First-principles data

Crystal & Symmetry & Theory & Result & expt. \\
\hline
Tl2FeF6 & P-1 & DFT-HSE06 & calculated least direct gap 1.94 eV & - \\
GeB2O5 & P1 & DFT-HSE06 & calculated least direct gap 6.86 eV; calculated band gap with spin-orbit coupling 6.79 eV & - \\
KAgZnSe2 & Cmme & DFT-HSE06 & calculated least direct gap 2.25 eV; calculated band gap with spin-orbit coupling 2.25 eV & - \\
C7H2Br2FN & P21/c, no. 14 & r²SCAN+rVV10 & calculated least direct gap 3.40 eV & - \\
ordered CdTe0.2S0.8 & R3m, no. 160 & DFT-HSE06 & calculated least direct gap 0.62 eV; calculated band gap with spin-orbit coupling 0.30 eV; calculated least direct gap with spin-orbit coupling 0.30 eV & CdTe0.2S0.8 (alloy, wurtzite, P63mc): optical gap = 2.0 eV (film, direct allowed transition, optical transmission) \\
C14H10ClNO2 & Cc & DFT-HSE06 & calculated least direct gap 3.87 eV; calculated band gap with spin-orbit coupling 3.84 eV & - \\
TlAsS2 & P21/c & DFT-HSE06 & calculated least direct gap 2.39 eV; calculated band gap with spin-orbit coupling 2.10 eV; calculated least direct gap with spin-orbit coupling 2.29 eV & band gap = 1.8 eV (lorandite), band gap = 2.25 eV (lorandite, single crystal, polarized optical spectroscopy) \\
CdB5O7F3 & Cmc21, no. 36 & DFT-HSE06 & calculated least direct gap 6.59 eV; calculated band gap with spin-orbit coupling 6.59 eV & - \\
Ra2YbWO6 & Fm-3m, no. 225 & DFT-HSE06 & calculated least direct gap 0.71 eV & - \\
Sr2CaAlO4F & Fmmm, no. 69 & DFT-HSE06 & calculated least direct gap 6.49 eV; calculated band gap with spin-orbit coupling 6.10 eV & - \\
Rb2Ge3Br8 & C2/m, no. 12 & DFT-HSE06 & calculated least direct gap 3.54 eV; calculated band gap with spin-orbit coupling 3.39 eV & - \\
Rb2Sn2SbP & P3m1 & r²SCAN+rVV10 & calculated least direct gap 0.48 eV; calculated band gap with spin-orbit coupling 0.26 eV & - \\
C12H10O2 & P-1, no. 2 & DFT-HSE06 & calculated least direct gap 4.11 eV; calculated band gap with spin-orbit coupling 4.09 eV & - \\
CsRbHgBr4 & P21/m, no. 11 & DFT-HSE06 & calculated least direct gap 3.39 eV; calculated band gap with spin-orbit coupling 3.32 eV; calculated least direct gap with spin-orbit coupling 3.32 eV & - \\
NaBaUO4 & I4mm, no. 107 & DFT-HSE06 & calculated least direct gap 3.65 eV & - \\
Cs2LiAgSe2 & Ibam & DFT-HSE06 & calculated least direct gap 2.54 eV; calculated band gap with spin-orbit coupling 2.41 eV & - \\